DFT results

SevenNet-0 (machine-learned potential) gives tetragonal InGaN2 [P-4m2, tetragonal] (ε_biax = -2% in the (001) plane) a lowest ω_opt(Γ) (< 0 if imaginary) of 138.6 cm-1.
HSE06@PBE gives Mg3HgF8 [Pmmm] a calculated bandgap energy of 4.84 eV.
SevenNet-0 (machine-learned potential) gives PrN [Fm-3m] (+1% biaxial strain in the (001) plane, other dimensions held) an elastic strain energy of 3.295 meV per atom and a mean in-plane normal stress in the tension-positive convention of 2.907 GPa.
PBE+D3 gives CdZnTe2 [R3m] (-2.4% biaxial strain in the (0001) plane) a directionally averaged hole effective mass (harmonic mean) of 0.162 m_e, an elastic strain energy of 9.835 meV per atom and a mean in-plane normal stress in the tension-positive convention of -2.105 GPa.
DFT (r2SCAN) gives orthorhombic LiBiCr4O8 [Imm2, orthorhombic] (remark: doubtful: it includes the strain energy of another functional's geometry) an enthalpy of formation of -2.17 eV/atom.
DFT (PBEsol) predicts that rhombohedral Ni3Cu3In2 [R-3m, rhombohedral] has a density of states within about 0.2 eV of the Fermi energy of 0.545 states/eV per atom.
DFT (PBEsol) gives tetragonal Zr2CN [P4/mmm, tetragonal] (in the Ti2CN lattice) a lowest ω_opt(Γ) (< 0 if imaginary) of 265.4 cm-1.
PBE+U predicts that trigonal silver pyrovanadate (Ag4V2O7) [P-3m1, trigonal] has a mean atomic volume of 17.5 Å^3/atom.
SevenNet-l3i5 (machine-learned potential) gives CuZnO2 [P3m1] an enthalpy of formation of -0.87 eV/atom.
LDA (VWN) gives cubic LiPt2Ge [Fm-3m, cubic] a density of states within about 0.2 eV of the Fermi energy of 0.559 states/eV per atom and a mean magnitude of the group velocity on the Fermi surface of 5.598 10⁵ m/s.
PET-OMat-S+D3(BJ) (machine-learned potential) predicts that monoclinic In3P2As [Cm, monoclinic] (remark: without LO-TO splitting) has an ω_max(Γ) of 322 cm-1.
DFT (PBEsol) predicts that cubic iridium monosilicide (IrSi) [P2_13, cubic] ([001] axis strained uniaxially by +0.5%) has an elastic strain energy of 0.242 meV per atom and a tension-positive uniaxial stress of 1.217 GPa.
HSE06@PBE predicts that orthorhombic lithium metagermanate (Li2GeO3) [Cmc2_1, orthorhombic] has a calculated bandgap energy of 5.57 eV. Measurements on Li2GeO3 (Cmc21) find an optical gap of 6.0 eV.
HSE06@PBE gives thortveitite-type indium disilicate (ε_biax = -1% in the (001) plane) a calculated bandgap energy of 4.77 eV.
DFT (PBE) predicts that trigonal PdNiSn2 [P-3m1, trigonal] has a calculated bandgap energy of 0.00 eV.
DFT (r2SCAN) gives hexagonal Pt3Pd3GeSi2 [P-62m, hexagonal] an enthalpy of formation of -0.64 eV/atom.